DFT results

ordered Hf0.5Ti0.5GeTe4 in Cm, monoclinic, two-dimensional (2D) nanosheet, 1 layer by optB88-vdW => calculated E_g 0.6 eV
β-GaSe, two-dimensional (2D) nanosheet, 1 layer by PBEsol+D3(BJ) => heat of formation -0.4 eV per atom
WMoC in R3m, rhombohedral by GGA-PBE => heat of formation -0.1 eV per atom
Ti2CN in P4/mmm, tetragonal by r2SCAN+rVV10 => D(E) averaged from about 0.4 eV below to about 0.4 eV above E_F 0.300 states/eV per atom, isotropic shear modulus μ (Hill approximation) 213.9 GPa, Hill-averaged Young's modulus 513.8 GPa, ΔE_mix vs. Fm-3m TiN and Fm-3m TiC -37.77 meV/atom, Hill-averaged Poisson ratio 0.201, longitudinal sound speed in the polycrystalline material 10.49 km/s; vs measured: Ti2CN (alloy, Fm-3m): Young's modulus 430 GPa (sound velocity), Poisson's ratio 0.17 (sound velocity)